DFT results

[DFT (PBEsol)] Pd2CuSn [P4/mmm]: atomic volume = 15.1 Å³/atom
[optPBE-vdW] fcc indium: atomic volume = 28.2 Å³/atom [experiment: In (I4/mmm): volume = 25.49 Å³/atom (diffraction)]